Crystal; Symmetry; lab value; Method; Remark; Magnetic moment [Bohr magnetons per atom]
BaHO2V; Cmcm; -; r2SCAN+U+rVV10; -; 0.00
AcAlF6; R-3; -; r2SCAN+rVV10; -; 0.00
Ag3BrTe; R3; -; r2SCAN+rVV10; -; 0.00
Ag2LiPS4; I222; -; r2SCAN+rVV10; -; 0.00
Li2MnO2; P-3m1; -; r2SCAN+rVV10; -; 0.00
Dy2SiTe; C2/m; -; DFT-PBEsol; 4f moments left out; 0.00
BrCuN; P-3m1; -; r2SCAN+D3; -; 0.00
NiRhSi2Sr; I-4m2; -; DFT-r2SCAN; -; 0.00
CoHLaSi; P4/nmm; -; DFT-r2SCAN; -; 0.00
NaLiMnO3; C2/m; -; DFT-r2SCAN; -; 0.00
Lu(OH)3; P1; -; r2SCAN+D4; -; 0.00
C2Gd; Cmcm; -; DFT-r2SCAN; -; 0.00
F7LaZr; Pmmn; -; r2SCAN+rVV10; -; 0.00
I6MnTc; P-62m; -; r2SCAN+U+rVV10; -; 0.00
Ca6IrLu3; P63/mmc; -; DFT-r2SCAN; -; 0.19
CdK2Sb2Sr; Pmc21; -; DFT-r2SCAN; -; 0.00
FOV; P42/m; -; DFT-PBE; -; 0.67
Mg2TaN3; Imm2; -; DFT-PBE; -; 0.00
RuBr2Cl6; P-1; -; optB86b-vdW; -; 0.00
BiLu2Pd4Tl; P4/mmm; -; DFT-r2SCAN; -; 0.00
Br2RbTl; Amm2; -; r2SCAN+rVV10; -; 0.00
As2InK3; Ibam; -; r2SCAN+rVV10; -; 0.00
LiCo3O4; Pmn21; -; DFT-r2SCAN; -; 0.00
BrCrS; Pmmn; saturation moment per atom 0.9167 μB (orthorhombic layered van der Waals, single crystal, in a saturating field, magnetization); r2SCAN+rVV10; the magnetic order is undecided; 1.00
NbRu2Sc; Fm-3m; -; DFT-PBE; -; 0.00
Ni2Te3; P63/mmc; -; DFT-r2SCAN; -; 0.00
KMnO4; I41/a; -; DFT-PBE; -; 0.00
Be6Si3N8; P-4m2; -; DFT-PBE; -; 0.00
cubic double perovskite AgBr6CrCs2; -; -; r2SCAN+U; -; 0.00
Co4GaMn2P; R-3m; -; DFT-r2SCAN; -; 1.25
B2Ge3O9; P-6m2; -; DFT-PBE; -; 0.00
B2HgS4; P21/c; -; r2SCAN+rVV10; -; 0.00